With PET-OMAD-S (machine-learned potential), we obtain for tetragonal CaTiIrAl [P4$_2$22] a shear modulus (VRH average) of 31.64 GPa, a modulus of elasticity (Hill average) of 86.81 GPa, a maximum zone-centre phonon frequency ω$_{max}$ of the modelled cell of 364.4 cm⁻¹, a total-energy difference E − E(ordered F$\bar{4}$3m) of 63.74 meV atom⁻¹, a Poisson's ratio (Hill) of 0.372 and a longitudinal acoustic velocity (polycrystalline average) of 4.508 km s⁻¹.
Calculations on WMo15 [Pm-3m] with EAM (force field) yield a shear modulus (VRH average) of 125.5 GPa, a modulus of elasticity (Hill average) of 326.0 GPa, an elastic stiffness constant C$_{11}$ of 458.9 GPa, an elastic stiffness constant C$_{12}$ of 175.2 GPa, an elastic stiffness constant C$_{44}$ of 115.7 GPa and a Poisson's ratio (Hill) of 0.299.
With MACE-MPA-0 (machine-learned potential), we obtain for tetragonal NbW$_8$ [I4/mmm] a shear modulus (VRH average) of 144.0 GPa, a modulus of elasticity (Hill average) of 380.0 GPa, an elastic stiffness constant C$_{11}$ of 577.5 GPa, an elastic stiffness constant C$_{12}$ of 238.6 GPa, an elastic stiffness constant C$_{13}$ of 237.6 GPa and an elastic stiffness constant C$_{33}$ of 576.1 GPa.
With SevenNet-l3i5 (machine-learned potential), we obtain for hexagonal Sc$_3$Co$_2$Ag$_3$ [P$\bar{6}$2m] a shear modulus (VRH average) of 25.20 GPa, a modulus of elasticity (Hill average) of 69.44 GPa, an elastic stiffness constant C$_{11}$ of 146.4 GPa, an elastic stiffness constant C$_{12}$ of 82.09 GPa, an elastic stiffness constant C$_{13}$ of 70.14 GPa and an elastic stiffness constant C$_{33}$ of 122.0 GPa.
Calculations on hexagonal Sc$_2$O$_3$ [P6$_3$/mmc] with MACE-MPA-0+D3(BJ) (machine-learned potential) yield a shear modulus (VRH average) of 70.63 GPa, a modulus of elasticity (Hill average) of 185.8 GPa, an elastic stiffness constant C$_{11}$ of 272.6 GPa, an elastic stiffness constant C$_{12}$ of 164.9 GPa, an elastic stiffness constant C$_{13}$ of 101.5 GPa and an elastic stiffness constant C$_{33}$ of 241.9 GPa. Measurements on Sc2O3 (Ia-3) find a Young's modulus of 229 GPa (powder, sonic resonance). Measurements on Sc2O3 (cubic, Ia-3) find a shear modulus of 90 GPa (293 K).
Calculations on trigonal MgCd$_2$F$_6$ [P$\bar{3}$1m] (on the lattice of MgZn2F6) with PBEsol yield a shear modulus (VRH average) of 22.28 GPa, a modulus of elasticity (Hill average) of 64.12 GPa, an elastic stiffness constant C$_{11}$ of 204.8 GPa, an elastic stiffness constant C$_{12}$ of 174.2 GPa and an elastic stiffness constant C$_{13}$ of 168.0 GPa.
With PBEsol, we obtain for γ-PbGe$_4$O$_9$ a shear modulus (VRH average) of 44.14 GPa, a modulus of elasticity (Hill average) of 117.2 GPa, a Poisson's ratio (Hill) of 0.328, a longitudinal acoustic velocity (polycrystalline average) of 5.378 km s⁻¹ and a polycrystalline shear wave velocity of 2.719 km s⁻¹.
With MACE-MPA-0 (machine-learned potential), we obtain for HfCoNiSi2 [Cccm] a shear modulus (VRH average) of 86.77 GPa, a modulus of elasticity (Hill average) of 222.9 GPa, a Poisson's ratio (Hill) of 0.284, a longitudinal acoustic velocity (polycrystalline average) of 5.782 km s⁻¹, a polycrystalline shear wave velocity of 3.173 km s⁻¹ and a Debye temperature derived from elastic moduli of 441.5 K.
With PBEsol, we obtain for cubic HfRh$_3$B [Pm$\bar{3}$m] a shear modulus (VRH average) of 114.1 GPa, a modulus of elasticity (Hill average) of 296.9 GPa, an elastic stiffness constant C$_{11}$ of 448.9 GPa, an elastic stiffness constant C$_{12}$ of 148.1 GPa, an elastic stiffness constant C$_{44}$ of 94.80 GPa and a Poisson's ratio (Hill) of 0.301.
With PET-OMat-S (machine-learned potential), we obtain for rhombohedral Co$_3$Ga$_2$In$_2$ [R$\bar{3}$m] a shear modulus (VRH average) of 42.41 GPa, a modulus of elasticity (Hill average) of 113.4 GPa, an elastic stiffness constant C$_{11}$ of 181.4 GPa, an elastic stiffness constant C$_{12}$ of 95.60 GPa, an elastic stiffness constant C$_{13}$ of 71.79 GPa and an elastic stiffness constant C$_{33}$ of 200.5 GPa.
Calculations on Cr6AgSe8 [R-3] with PET-OMat-S (machine-learned potential) yield a shear modulus (VRH average) of 33.01 GPa, a modulus of elasticity (Hill average) of 84.53 GPa, an elastic stiffness constant C$_{11}$ of 94.34 GPa, an elastic stiffness constant C$_{12}$ of 33.96 GPa, an elastic stiffness constant C$_{13}$ of 41.62 GPa and an elastic stiffness constant C$_{33}$ of 182.7 GPa.
Calculations on monoclinic Be$_2$Sn$_2$P$_3$Sb [C2] with PET-OMAD-S (machine-learned potential) yield a shear modulus (VRH average) of 38.51 GPa, a modulus of elasticity (Hill average) of 97.22 GPa, a Poisson's ratio (Hill) of 0.262, a longitudinal acoustic velocity (polycrystalline average) of 5.098 km s⁻¹, a polycrystalline shear wave velocity of 2.894 km s⁻¹ and a Debye temperature derived from elastic moduli of 346.0 K.
Calculations on NaCl-type KH with PBEsol yield a shear modulus (VRH average) of 11.17 GPa, a modulus of elasticity (Hill average) of 26.79 GPa, an elastic stiffness constant C$_{11}$ of 32.20 GPa, an elastic stiffness constant C$_{12}$ of 6.18 GPa and an elastic stiffness constant C$_{44}$ of 10.08 GPa.
With MACE-MPA-0 (machine-learned potential), we obtain for cubic CrFe$_3$Se$_4$ [P$\bar{4}$3m] a shear modulus (VRH average) of 12.46 GPa, a modulus of elasticity (Hill average) of 33.28 GPa, an elastic stiffness constant C$_{11}$ of 53.41 GPa, an elastic stiffness constant C$_{12}$ of 23.68 GPa, an elastic stiffness constant C$_{44}$ of 11.08 GPa and a Poisson's ratio (Hill) of 0.335.
Calculations on trigonal Hf$_6$C$_2$B [P$\bar{3}$1c] with SevenNet-0 (machine-learned potential) yield a shear modulus (VRH average) of 46.52 GPa, a modulus of elasticity (Hill average) of 124.8 GPa, a maximum zone-centre phonon frequency ω$_{max}$ of the modelled cell of 601.7 cm⁻¹, a relative energy vs. the P$\bar{3}$1m ordering with 67% heteroatomic pairs of -0.196 meV atom⁻¹, a Poisson's ratio (Hill) of 0.342 and a longitudinal acoustic velocity (polycrystalline average) of 4.018 km s⁻¹.
With PET-MAD-S 1.6 (machine-learned potential), we obtain for trigonal ordered GaP$_{0.5}$Sb$_{0.5}$ [P3m1] a shear modulus (VRH average) of 36.33 GPa, a modulus of elasticity (Hill average) of 90.82 GPa, an elastic stiffness constant C$_{11}$ of 109.3 GPa, an elastic stiffness constant C$_{12}$ of 38.31 GPa, an elastic stiffness constant C$_{13}$ of 27.63 GPa and an elastic stiffness constant C$_{33}$ of 140.2 GPa.
Calculations on orthorhombic CeNiMg$_3$Al [Cmcm] with MACE-MPA-0 (machine-learned potential) yield a shear modulus (VRH average) of 21.84 GPa, a modulus of elasticity (Hill average) of 56.49 GPa, a Poisson's ratio (Hill) of 0.293, a longitudinal acoustic velocity (polycrystalline average) of 4.382 km s⁻¹, a polycrystalline shear wave velocity of 2.370 km s⁻¹ and a Debye temperature derived from elastic moduli of 284.2 K.
Calculations on trigonal ordered CdSe$_{0.5}$Te$_{0.5}$ [P3m1] with LDA yield a shear modulus (VRH average) of 14.70 GPa, a modulus of elasticity (Hill average) of 40.13 GPa, a relative total energy (Pmn21 phase taken as zero) of 11.68 meV atom⁻¹, a Poisson's ratio (Hill) of 0.365, a longitudinal acoustic velocity (polycrystalline average) of 3.428 km s⁻¹ and a polycrystalline shear wave velocity of 1.582 km s⁻¹.
With PBEsol, we obtain for orthorhombic OsSbP [Pmn2$_1$] a shear modulus (VRH average) of 117.3 GPa, a modulus of elasticity (Hill average) of 288.6 GPa, a Poisson's ratio (Hill) of 0.230, a longitudinal acoustic velocity (polycrystalline average) of 5.602 km s⁻¹ and a polycrystalline shear wave velocity of 3.316 km s⁻¹.
Calculations on Ir6Pt [C2/m] with MACE-MPA-0 (machine-learned potential) yield a shear modulus (VRH average) of 194.3 GPa, a modulus of elasticity (Hill average) of 502.4 GPa, a Poisson's ratio (Hill) of 0.293, a longitudinal acoustic velocity (polycrystalline average) of 5.476 km s⁻¹, a polycrystalline shear wave velocity of 2.964 km s⁻¹ and a Debye temperature derived from elastic moduli of 404.2 K.
Calculations on tetragonal Rb$_2$SbSeCl$_5$ [I4mm] with PET-MAD-S 1.6 (machine-learned potential) yield a shear modulus (VRH average) of 8.31 GPa, a modulus of elasticity (Hill average) of 20.84 GPa, an elastic stiffness constant C$_{11}$ of 28.03 GPa, an elastic stiffness constant C$_{12}$ of 4.52 GPa, an elastic stiffness constant C$_{13}$ of 9.87 GPa and an elastic stiffness constant C$_{33}$ of 22.58 GPa.
Calculations on A15 V3Pt [Pm-3n] with PET-OMat-S (machine-learned potential) yield a shear modulus (VRH average) of 84.62 GPa, a modulus of elasticity (Hill average) of 223.4 GPa, an elastic stiffness constant C$_{11}$ of 377.8 GPa, an elastic stiffness constant C$_{12}$ of 121.2 GPa, an elastic stiffness constant C$_{44}$ of 63.66 GPa and a Poisson's ratio (Hill) of 0.320.
With EAM (force field), we obtain for cubic CoAu$_3$ [Pm$\bar{3}$m] (on the lattice of CoPt3) a shear modulus (VRH average) of 60.62 GPa, a modulus of elasticity (Hill average) of 169.6 GPa, an elastic stiffness constant C$_{11}$ of 321.4 GPa, an elastic stiffness constant C$_{12}$ of 257.6 GPa, an elastic stiffness constant C$_{44}$ of 92.98 GPa and a Poisson's ratio (Hill) of 0.399.
With EAM (force field), we obtain for rhombohedral Ag$_3$Ni$_3$Al [R3m] a shear modulus (VRH average) of 37.01 GPa, a modulus of elasticity (Hill average) of 100.3 GPa, an elastic stiffness constant C$_{11}$ of 178.9 GPa, an elastic stiffness constant C$_{12}$ of 90.21 GPa, an elastic stiffness constant C$_{13}$ of 79.85 GPa and an elastic stiffness constant C$_{33}$ of 181.6 GPa.